DFT results

## C6H8B2O4 (space group P-1), +2.4% biaxial strain in the (010) plane
N12-SX results
calculated band gap: 4.37 eV

## Au2Si (space group Fm-3m, cubic)
BLYP results
elastic constant C44: 17.26 GPa
Poisson's ratio (Hill average): 0.397
longitudinal speed of sound in a polycrystal: 3.119 km/s
transverse speed of sound in a polycrystal: 1.288 km/s
elastic Debye temperature: 159.5 K

## Ru6Ag6CuNi3 (space group Fmm2, orthorhombic)
r2SCAN results
density: 10.89 g/cm³
mean distance to the nearest neighbour: 2.606 Å
lattice constant a: 8.596 Å
lattice constant b: 10.58 Å
lattice constant c: 10.02 Å
mean distance from the Ag site to its 12 nearest neighbours: 2.741 Å

## V6O (space group P-31m, trigonal)
r2SCAN+SOC results
density of states within about 0.2 eV of the Fermi level: 1.347 states/eV per atom

## MgY2SiN4 (space group I-42m, tetragonal)
PBEsol results
static permittivity: 12.6

## C12H6S6 (space group C2/c, monoclinic)
r2SCAN+D3(BJ) results
remark: doubtful
hole mass (harmonic mean over directions): 3.266 m_e

## hexagonal CsNiF3, spins ferromagnetic
PBEsol results
energy of formation: -2.14 eV per atom

## BiTl2FeO6 (space group R3)
r2SCAN results
remark: not the ground state
elastic Debye temperature: 298.2 K

## CsTl2TaSe4 (space group I-42m, tetragonal)
DD-r2SCANH results
calculated band gap: 3.39 eV

## Sc2VPO8 (space group I-4m2)
DD-r2SCANH results
calculated smallest direct gap: 5.350 eV
expt.: ScV0.5P0.5O4 (alloy, I41/amd): band gap = 3.46 eV (295 K, diffuse reflectance)

## Ti2Sn (space group P63/mmc, hexagonal)
HSE06 results
elastic constant C44: 62.01 GPa
Poisson's ratio (Hill average): 0.261
longitudinal speed of sound in a polycrystal: 5.854 km/s
transverse speed of sound in a polycrystal: 3.331 km/s
elastic Debye temperature: 421.2 K

## Cr3Pd7 (space group C2/m), no spin
OFR2 results
density of states within about 0.4 eV of the Fermi level: 1.353 states/eV per atom

## VBSbO (space group P4/nmm)
HSE06 results
net moment: 0.70 μB per atom

## Be2Zn2STe3 (space group R3m, rhombohedral)
r2SCAN+D3(BJ) results
calculated smallest direct gap: 1.231 eV

## Lu2SiSe (space group R-3m, rhombohedral)
MACE-MPA-0 (machine-learned potential) results
lowest optical phonon at the zone centre (negative if imaginary): 79.81 cm⁻¹

## GeBi2Sb2Te7 (space group P3m1)
PBE0@PBE results
calculated band gap: 1.16 eV

## ReSn3S2Se6 (space group P3m1, trigonal)
HSE06 results
remark: doubtful: the average over energy may be far from the value at the Fermi level itself, and can even change the other way
density of states within about 0.4 eV of the Fermi level: 0.180 states/eV per atom

## Sr2OPo (space group P4/nmm)
PET-MAD-S 1.6 (machine-learned potential) results
remark: without LO-TO splitting
top optical phonon: 393 cm⁻¹

## Pb3MgS4 (space group P4/mmm), +3% biaxial strain in the (001) plane, other dimensions held
MACE-MPA-0 (machine-learned potential) results
energy relative to the unstrained cell: 16.15 meV/atom
mean in-plane stress, positive in tension: 3.120 GPa

## Y3Au2Mg3 (space group P-62m, hexagonal)
PET-OMat-S (machine-learned potential) results
bulk modulus: 58 GPa

## ScAlPAs (space group I41md, tetragonal)
PBEsol results
reflectance at 589 nm: 57.45 %
refractive index at 589 nm: 5.209
extinction coefficient at 589 nm: 3.227
refractive index at 193 nm: 1.182
extinction coefficient at 193 nm: 2.385

## TiNb9 (space group P4/mmm, tetragonal)
SevenNet-l3i5 (machine-learned potential) results
energy of formation: 0.00 eV per atom

## C4H12I4N2 (space group P-1, triclinic)
HSE06 results
volume: 16.2 Å³ per atom
expt.: volume = 14.74 Å³/atom (295 K, diffraction)

## Sr5PbSe6 (space group P-31m, trigonal), on the lattice of Sr5PbTe6
r2SCAN results
mean distance to the nearest neighbour: 3.357 Å
mean distance from the Se site to its 6 nearest neighbours: 3.359 Å